Task: estimate the r2SCAN+rVV10 result for Rb2CoNi2S4 in No. 69.
Answer: maximum spin magnetic moment on a single atom 1.063 μB

Q: What does PBEsol give for melilite-type Eu2MgSi2O7?
A: The lattice constant a is 7.982 Å and the lattice parameter c is 5.102 Å.
Experimentally, Eu2MgSi2O7 (P-421m) has a = 8.014, c = 5.171 Å (295 K, powder XRD).

Task: estimate the PET-OMat-S (machine-learned potential) result for the (010) face of orthorhombic beryllium silicon nitride in No. 33 (11.5 Å film).
Answer: surface energy γ 2.4 J m-2

Task: estimate the r2SCAN+D3(BJ)-ATM result for the (100) face of Zr3Ga3Al in No. 12 (9.7 Å film).
Answer: DOS near E_F (about ±0.2 eV) 0.423 states/eV per atom

Task: estimate the HSE03 result for P substituting for Sb (site 2 of 2) in Cs3RbAu2Sb2 in Pm (1 in 8).
Answer: theoretical maximum gap around the Fermi energy 1.411 eV and theoretical electronic gap between occupied and empty levels 1.411 eV

Task: estimate the PBEsol result for Pb_Si in RbAu3Si in No. 146 (1 in 7).
Answer: substitution energy 0.9 eV

Q: What does MS0 give for Pb substituting for Zn in chalcopyrite ZnGeP2 in I-42d (1 in 8) (remark: doubtful: it includes the strain energy of another functional's geometry)?
A: The substitution energy is 3.2 eV.

Task: estimate the r2SCAN result for In_Ga (site 1 of 4) in Ga6P5Sb in No. 8 (1 in 18).
Answer: theoretical maximum gap around the Fermi energy 0.771 eV and theoretical electronic gap between occupied and empty levels 0.771 eV

Task: estimate the MS-PBEl result for the (110) face of BaPdSn in No. 198 (10.0 Å film) (remark: doubtful: it includes the strain energy of another functional's geometry).
Answer: surface energy γ 0.6 J m-2

Task: estimate the v2-sregTM result for a two-dimensional crystal of PdP2S6 in No. 5 (3 layers).
Answer: electron affinity 5.5 eV

Task: estimate the HISS result for Nb2AuC in No. 166.
Answer: DOS near E_F (about ±0.4 eV) 0.426 states/eV per atom

Q: What does Stillinger-Weber (force field) give for Cd8Te3Se4S in Cm?
A: The compression modulus is 50 GPa.

Task: estimate the MACE-MPA-0 (machine-learned potential) result for neutral In_P (site 5 of 6) in InGaAl4P6 in No. 156 (36-atom cell, from the pure elements).
Answer: formation energy 3.0 eV

Q: What does HSE06 give for the (010) face of La3Co2Ni4 in No. 12 (7.9 Å film)?
A: The work function is 2.9 eV.

Q: What does PBEsol give for the (010) face of ordered Cd0.5Zn0.5Se0.5Te0.5 in No. 9 (17.2 Å film)?
A: The electron affinity is 4.2 eV.

Q: What does r2SCAN-L give for Hg_Au in fluorite-type AuIn2 (1 in 8) (remark: doubtful: it includes the strain energy of another functional's geometry)?
A: The substitution energy is 0.9 eV.

Q: What does CAM-B3LYP give for neutral O_i in KHClI in No. 6 (32-atom cell)?
A: The theoretical maximum gap around the Fermi energy is 7.252 eV and the theoretical electronic gap between occupied and empty levels is 7.252 eV.

Q: What does N12 give for the (100) face of Fr4OCl2 in No. 139 (11.6 Å film) (remark: doubtful: it includes the strain energy of another functional's geometry)?
A: The surface energy γ is 0.0 J m-2.

Task: estimate the mBEEF result for the (110) face of NbRu2Fe in No. 123 (4.4 Å film).
Answer: work function 4.6 eV

Task: estimate the revM11 result for Sb_V in Y2VO5 in No. 15 (1 in 4).
Answer: theoretical electronic gap between occupied and empty levels 8.625 eV, net spin magnetisation per cell 2 μB and maximum spin magnetic moment on a single atom 0.951 μB

Q: What does r2SCAN+D3(BJ)-ATM+SOC give for Ta2IrAl3 in No. 194 (remark: doubtful: it includes the strain energy of another functional's geometry)?
A: The heat of formation is -0.7 eV per atom.

Q: What does HSE06+D3 give for a sheet of Al2B4N5P in R3 (1 layer)?
A: The theoretical band gap is 2.9 eV.

Q: What does EAM (force field) give for the (010) surface of PtNi2Cu3 in Cm (7.8 Å film)?
A: The surface energy γ is 2.2 J m-2.

Q: What does SevenNet-0 (machine-learned potential) give for ordered Mn4OsSi0.5Ge0.5 in No. 12?
A: The compression modulus is 243 GPa.

Task: estimate the r2SCAN+rVV10 result for NiHfAs2 in No. 129.
Answer: DOS near E_F (about ±0.2 eV) 0.462 states/eV per atom

Task: estimate the PBEsol result for Y4SbBi3 in No. 13.
Answer: compression modulus 61 GPa

Task: estimate the HSE06 result for the (010) surface of ScBi3Se6 in P21/m (8.0 Å film).
Answer: theoretical direct gap E_g,dir 1.563 eV

Task: estimate the MACE-MPA-0 (machine-learned potential) result for neutral H_i in Pa3P4 in No. 220 (28-atom cell, Pa-rich).
Answer: formation energy 0.4 eV

Task: estimate the optB88-vdW result for La4SnSb2 in I-42d.
Answer: DOS near E_F (about ±0.4 eV) 0.844 states/eV per atom

Task: estimate the LDA result for neutral V_S (site 5 of 5) in Mg3Cd3S5Te in No. 8 (36-atom cell, from the pure elements) (remark: doubtful: it includes the strain energy of another functional's geometry).
Answer: formation energy 3.8 eV

Task: estimate the AM05 result for neutral B_i in LaYAl2 in No. 225 (32-atom cell).
Answer: DOS near E_F (about ±0.4 eV) 0.539 states/eV per atom

Task: estimate the PBEsol result for a film, in (100) orientation, of CaMg2Cu4 (about 8 Å thick (on the ordered crystal's own axes)).
Answer: work function 3.9 eV